DFT results

AsGa₄P₂Sb (space group I4̄), biaxially strained by -0.8% in the (110) plane by HSE06@PBE -> theoretical smallest direct gap 1.437 eV
Be₂MnO₆V₂ (space group Pnnm) by PBE+U -> formation energy -2.6 eV/atom
CNTa₂ (space group P4/nmm), biaxially strained by +1% in the (100) plane by WC -> density of states within about 0.2 eV of the Fermi level 0.348 states/eV per atom, energy relative to the unstrained cell 4.091 meV/atom, mean in-plane stress, positive in tension 6.064 GPa
BN₆Sc₅ (space group P3m1) by LDA (remark: doubtful: it includes the strain energy of another functional's geometry) -> formation energy -1.7 eV/atom
1T-HfS₂, -2% uniaxial strain parallel to [11̄00] by GW (G₀W₀@PBEsol) -> theoretical band gap 1.6 eV; vs measured: unstrained HfS2 (1T, CdI2-type, P-3m1): band gap 1.99 eV (300 K, optical absorption)
GePd₂Pt₂Si₃ (space group Pm), biaxially strained by -0.8% in the (001) plane by r2SCAN -> theoretical band gap 0.0 eV
CaMoO₈SrW (space group I4̄), biaxially strained by +2% in the (001) plane by HSE06@PBE -> theoretical smallest direct gap 5.562 eV
Be₄GaRe (space group F4̄3m) by PBEsol -> volume 10 Å³/atom
Ag₂TmY (space group Fm3̄m), biaxially strained by +0.75% in the (111) plane by PW91 -> net magnetic moment 0.3 μB/atom
Hf₂Si₄TiZr (space group Pm), biaxially strained by +1.6% in the (010) plane by PET-OMAD-S (machine-learned potential) -> volume 17 Å³/atom
Cl₂Ni, two-dimensional crystal by PBEsol -> ionization energy 6.3 eV
InSSbTe₂ (space group Pm) by BLYP (remark: doubtful: the gap is so narrow that the bands may be crossed or inverted) -> theoretical smallest direct gap 0.524 eV
CuNb (space group R3̄m) by PBEsol -> density 8.762 g/cm³, mean distance to the nearest neighbour 2.720 Å, lattice constant a 2.720 Å, lattice constant c 13.88 Å, mean distance from the Nb site to its 12 nearest neighbours 2.758 Å
half-Heusler TiCoSb (space group F-43m) by LAK -> theoretical smallest direct gap 1.925 eV
YAH (AlO₃Y) by PBE -> volume 12 Å³/atom; vs measured: volume 12.34 Å³/atom (diffraction)
La2Ni7 (space group R-3m), -2% biaxial strain in the (0001) plane by PBEsol -> volume 14 Å³/atom; vs measured: unstrained La2Ni7 (P63/mmc): volume 15.12 Å³/atom (diffraction)
Mn₃NZn (space group Pm3̄m) by r2SCAN (remark: not the ground state; doubtful: it includes the strain energy of another functional's geometry) -> formation energy -0.3 eV/atom
SSeTi (space group P6₃mc) by PBE -> theoretical band gap 0.0 eV
Ga₂Hf₃W₃ (space group R32) by PET-OMat-S (machine-learned potential) -> elastic constant C44 68.53 GPa
O₆PbSnSr₂ (space group I4/m), at 6 GPa by PET-OMAD-S (machine-learned potential) -> volume 13 Å³/atom
Al₅InN₆ (space group Cm), -1.5% uniaxial strain parallel to [100] by PET-OMAD-S (machine-learned potential) -> volume 11 Å³/atom
BePbS₂ (space group I4/mcm) by PET-OMat-S (machine-learned potential) (remark: without LO-TO splitting) -> highest zone-center phonon frequency 477 cm-1
RuV (space group Pm3̄m), same cell size and shape as VFe by PBEsol (remark: without LO-TO splitting) -> highest zone-center phonon frequency 203 cm-1
GeTi2SnO6 (space group P4/mmm) by PBEsol (remark: without LO-TO splitting) -> highest zone-center phonon frequency 766 cm-1
CSi (space group R3m), at 3 GPa by PET-MAD-S 1.6 (machine-learned potential) -> volume 10 Å³/atom; vs measured: CSi (P3m1) at ambient pressure: volume 10.34 Å³/atom (diffraction)
HfO₆Pb₂Ti (space group P4mm) by PBEsol -> lattice constant a 5.630 Å, lattice constant c 4.188 Å, density 9.215 g/cm³, mean distance to the nearest neighbour 2.045 Å, shortest distance from Hf to its first shell of neighbours 1.988 Å, longest distance from Hf to its first shell of neighbours 2.200 Å
CdCuGeSiO6 (space group R3) by WC -> theoretical band gap 0.0 eV
4H-Ge, biaxially strained by -2% in the (0001) plane by PBEsol -> strain normal to the (0001) plane 0.649 %
wurtzite InP by r2SCAN+rVV10 -> volume 25 Å³/atom; vs measured: InP (F-43m): volume 25.03 Å³/atom (diffraction)
AlInO₃ (space group R3c), +0.75% uniaxial strain parallel to [11̄00] by PBEsol -> volume 10 Å³/atom
Ga₃InN₆Y₂ (space group P31m), biaxially strained by -2% in the (0001) plane by PBEsol -> volume 14 Å³/atom
MgO₄Zn₃ (space group Cm), strained +1.8% in shear between [010] and [100] by r2SCAN -> mean distance to the nearest neighbour 1.968 Å, shortest distance from Zn to its first shell of neighbours 1.969 Å, longest distance from Zn to its first shell of neighbours 1.994 Å